Computed values

At the HSE06 level, tetragonal Hf5TaAg2 (No. 115) (uniaxial strain ε = +1.2% along [001]) shows a calculated band gap of 0.00 eV. According to CAM-B3LYP, C10H10I4N2Zn (P21/c) has a calculated band gap of 4.83 eV. According to optPBE-vdW, triclinic C10HgMn2O10 (No. 2) has a calculated band gap of 2.63 eV. At the r²SCAN-L level, B2 CoAl shows a calculated band gap of 0.00 eV. Experimentally, it has a band gap of 0 eV (metallic, no gap). At the r2SCAN level, orthorhombic Mg3HgS3Se (No. 38) (in the unit cell of Cd3HgS3Se) shows a calculated band gap of 1.65 eV. According to DSH, MgZn2O3 (P3m1) has a calculated band gap of 4.45 eV. As measured, MgZn2O3 (alloy, P63mc) has a band gap of 3.99 eV (film, optical transmission). According to LDA, cubic Xe (No. 225) (at 2 gigapascals) has a calculated band gap of 5.86 eV. Measurements on Xe (solid) find a band gap of 9.3 eV (solid, at zero pressure). According to r2SCAN, rhombohedral Ag7Zr6F31 (No. 148) (under uniaxial strain of +1% in the [11-20] direction, other dimensions fixed) has a calculated band gap of 3.28 eV. According to SOGGA, Sc2Al3BN6 (R3) (+2% biaxial strain in the (0001) plane) has a calculated band gap of 2.78 eV. At the vdW-DF-C09 level, orthorhombic Ba2RhPdSn4 (No. 38) (biaxially strained by +1.5% in the (100) plane) shows a calculated band gap of 0.00 eV. According to r2SCAN, cubic Ca2CoWO6 (No. 225) has a calculated band gap of 0.00 eV. According to MN15-L, tetragonal La4O3 (No. 139) (biaxially strained by +0.5% in the (001) plane) has a calculated band gap of 0.00 eV.